Simulation summary

## Bi2 Mg1 O6 [P-31m]
DFT-LDA results
calculated E_gap: 0.23 eV
observed: Bi2 Mg1 O6 (P42/mnm): band gap = 1.8 eV (powder, optical band gap)

## carbon diselenide (CSe₂) [P4₂/mnm], at 3 GPa
HISS results
calculated E_gap: 2.36 eV

## Ta1 W3 [Immm]
DFT-LDA results
calculated E_gap: 0.00 eV

## silver tetrachloroaurate (AgAuCl₄) [C2/m]
PBE0-1/3 results
calculated E_gap: 3.04 eV